{"formula": "TlCrSeO6", "sg": "P312", "xc": "r²SCAN", "magnetic moment [μB per atom]": 0.00}
{"formula": "KCe2S4", "sg": "Pnma", "xc": "r²SCAN+rVV10", "magnetic moment [μB per atom]": 0.00}
{"formula": "Ti3RhPt2", "sg": "P4/mmm", "xc": "r²SCAN", "magnetic moment [μB per atom]": 0.00}
{"formula": "Zr2CoAg", "sg": "P4/mmm", "xc": "r²SCAN", "magnetic moment [μB per atom]": 0.00}
{"formula": "ScFeGa", "sg": "Imma", "xc": "r²SCAN", "magnetic moment [μB per atom]": 0.55}
{"formula": "EuCuF6", "sg": "R-3", "xc": "r²SCAN", "magnetic moment [μB per atom]": 0.00}
{"formula": "YCo4Ga", "sg": "P6/mmm", "xc": "r²SCAN", "magnetic moment [μB per atom]": 0.00, "lab value": "YCo4Ga (alloy, P6/mmm): saturation moment per atom 0.7167 μB (4 K, magnetisation to 9 T)"}
{"formula": "C1b MnAuSb", "xc": "r²SCAN", "magnetic moment [μB per atom]": 0.00}
{"formula": "Sc2MnGeSi", "sg": "C2/m", "xc": "r²SCAN", "magnetic moment [μB per atom]": 0.00}
{"formula": "BaPd2F11", "sg": "I4/mcm", "xc": "r²SCAN", "magnetic moment [μB per atom]": 0.07}
{"formula": "GdYFe2O6", "sg": "Pmc2_1", "xc": "r²SCAN+U", "magnetic moment [μB per atom]": 0.00}
{"formula": "SrCa2MgPd", "sg": "P4/mmm", "xc": "r²SCAN", "magnetic moment [μB per atom]": 0.09}
{"formula": "SrCa5", "sg": "Amm2", "xc": "r²SCAN", "magnetic moment [μB per atom]": 0.02}
{"formula": "Mo3Mn8Ru", "sg": "P3m1", "xc": "r²SCAN", "magnetic moment [μB per atom]": 0.00}
{"formula": "Cs2PaUO6", "sg": "Fm-3m", "xc": "r²SCAN", "magnetic moment [μB per atom]": 0.10}
{"formula": "MgMn6Si6", "sg": "P6/mmm", "xc": "r²SCAN", "magnetic moment [μB per atom]": 0.00}